| Compound | Space group | Case | Functional | Remark | Result | expt. |
|---|---|---|---|---|---|---|
| potassium scandium niobium oxide KScNb₂O₆ | P4/mmm | - | SevenNet-l3i5 (machine-learned potential) | without LO-TO splitting | top zone-centre optical mode 745 cm-1 | - |
| thallium scandium fluoride TlScF₄ | P4/mmm | under uniaxial strain of +1% in the [001] direction | DFT-PBEsol | - | strain averaged over the two transverse directions -0.071 % | - |
| lutetium scandium tantalum oxide LuScTa₂O₈ | P2 | under biaxial strain of -1.5% in the (001) plane | DFT-PBEsol | - | longest Sc–X distance (X = first-shell neighbor) 2.154 Å; strain component in the direction normal to (001) 1.156 % | - |
| scandium gallium nitride ScGaN₂ | P3m1 | constrained to the InGaN₂ lattice | DFT (r2SCAN) | - | electron band mass 0.22 m_0 | - |
| CuAu-ordered AlGaN₂ | - | under biaxial strain of +3% in the (110) plane | PBE+D3(BJ) | - | strain energy per atom 15.01 meV per atom; direction-averaged in-plane stress σ_ip (positive for tension) 6.895 GPa | - |
| intermetallic Zr₂Ti₂CoPt | C2/m | under biaxial strain of -1% in the (100) plane | DFT-PBEsol | - | density of states N(E) averaged over approximately E_F ± 0.2 eV 0.969 states/eV per atom; strain energy per atom 2.535 meV per atom; direction-averaged in-plane stress σ_ip (positive for tension) -2.270 GPa | - |
| Na₂GeO₂ | P2₁2₁2₁ | - | PBE+D3(BJ) | - | harmonic mean of the directional hole effective masses 2.121 m_0 | - |
| barium magnesium selenide BaMgSe₂ | R3̄m | - | DFT (LDA) | doubtful | electron band mass 0.16 m_0 | - |
| Co2NiSn2S2 | C2/m | - | DFT (LDA) | doubtful: it includes the strain energy of another functional's geometry | ΔH_f -0.49 eV/atom | - |
| vanadium titanium silicide VTiSi₂ | Cmmm | - | DFT-PBEsol | - | density of states N(E) averaged over approximately E_F ± 0.2 eV 0.663 states/eV per atom; average band velocity magnitude at E_F 3.285 10⁵ m/s | - |
| RePBr | P6̄m2 | - | rVV10 | - | atomic volume 19.2 Å³/atom | - |
| Zn₃Mg₂S₃Se₂ | R3m | - | WC | - | atomic volume 22.4 Å³/atom | - |
| zinc metavanadate (ZnV₂O₆) | C2/m | under biaxial strain of +2.4% in the (100) plane | DFT-PBE | doubtful: this method may have relaxed the cell to another structure than the given one | lattice parameter a 9.701 Å; cell length b 3.655 Å; c lattice constant 7.135 Å; density 3.502 g/cm³; mean nearest-neighbor separation 1.756 Å; minimum distance from V to its nearest neighbors 1.663 Å | unstrained ZnV2O6 (C2): density = 4350 kg/m³, or 4.35 g/cm³ |
| cadmium metastannate (CdSnO₃) | R32 | - | MACE-MPA-0+D3(BJ) (machine-learned potential) | - | arithmetic mean of the Voigt and Reuss shear moduli 48.96 GPa; Hill-averaged Young's modulus 132.2 GPa; C11 236.7 GPa; C12 142.8 GPa; C13 98.30 GPa; C33 190.2 GPa | - |
| magnesium zinc oxide MgZnO₂ | Pmma | - | PBE+D3(BJ) | - | atomic volume 11.3 Å³/atom | - |
| zinc(II) chloride (ZnCl₂) | R3̄m | - | DFT-PBE | - | calculated band-gap energy 4.21 eV | - |
| tetragonal lead titanium oxide | P4mm | under uniaxial strain of +1.5% in the [100] direction | WC | - | calculated band-gap energy 1.88 eV | - |
| cesium manganese nickel oxide Cs₃Mn₂NiO₆ | P1 | - | PBE+U | - | lattice parameter a 6.877 Å; cell length b 8.391 Å; c lattice constant 8.596 Å | - |
| hexagonal lanthanum(III) oxide | - | under biaxial strain of -3% in the (0001) plane | DFT (r2SCAN) | without LO-TO splitting | top zone-centre optical mode 448 cm-1 | unstrained La2O3 (P-3m1): highest zone-centre phonon = 408 cm⁻¹ (single crystal, Raman spectroscopy) |
| chromium selenide Cr₃Se₄ | - | freestanding sheet, uniaxial ε = +1% along the shortest lattice translation | DFT-PBEsol | - | mean nearest-neighbor separation 2.497 Å; distance between the outermost atomic planes 8.993 Å; minimum distance from Se to its nearest neighbors 2.434 Å; longest Se–X distance (X = first-shell neighbor) 2.681 Å; lateral strain ε_lat (in-plane) -0.282 % | - |
| intermetallic WAl₃ | I4/mmm | - | DFT (r2SCAN) | - | atomic volume 14.9 Å³/atom | - |
| W₄S₃O₅ | - | freestanding sheet | DFT-PBEsol | doubtful | ionization potential 5.25 eV | - |
| magnesium cadmium zinc oxide MgCdZn₄O₆ | P3m1 | - | CHGNet 0.3.0 (machine-learned potential) | - | bulk modulus B 106 GPa | - |
| ruthenium niobium nitride RuNbN₂ | P4/mmm | constrained to the TaNbN₂ lattice | DFT-PBE | - | calculated band-gap energy 0.00 eV | - |
| tantalum niobium carbide Ta₂NbC₃ | P3m1 | constrained to the Ta₂NbN₃ lattice | DFT (r2SCAN) | - | mean nearest-neighbor separation 2.043 Å; mean bond length between the C site and its 4 nearest neighbours 2.058 Å | - |
| rutile VO2 | P42/mnm | - | WC | - | atomic volume 9.7 Å³/atom | volume = 9.77 Å³/atom (diffraction) |
| barium calcium titanium oxide BaCaTi₂O₆ | R3m | - | DFT-PBEsol | - | lowest optical-branch frequency at the BZ center (negative for an imaginary mode) -122.8 cm-1 | - |
| intermetallic LaY₂ | P6̄m2 | - | DFT-PBEsol | - | atomic volume 32.4 Å³/atom | - |
| rhodium boride Rh₅B₄ | P6₃/mmc | external pressure of 10 GPa | DFT (r2SCAN) | - | atomic volume 10.4 Å³/atom | Rh5B4 (P63/mmc) at ambient pressure: volume = 10.72 Å³/atom (diffraction) |
| Sc2YN3 | I4/mmm | - | SevenNet-l3i5 (machine-learned potential) | - | arithmetic mean of the Voigt and Reuss shear moduli 122.2 GPa; Hill-averaged Young's modulus 296.6 GPa; C11 337.1 GPa; C12 84.18 GPa; C13 94.10 GPa; C33 332.8 GPa | - |
| In₄TeSeS₂ | P3m1 | biaxially strained by +1.5% in the (0001) plane, cell otherwise fixed | PET-MAD-S 1.6+D3(BJ) (machine-learned potential) | - | strain energy per atom 3.570 meV per atom; direction-averaged in-plane stress σ_ip (positive for tension) 1.266 GPa | - |
| Co2NiSi6 | P-3m1 | -1.5% biaxial strain in the (0001) plane | DFT-PBEsol | - | density of states N(E) averaged over approximately E_F ± 0.2 eV 0.238 states/eV per atom; direction-averaged in-plane stress σ_ip (positive for tension) -5.383 GPa | - |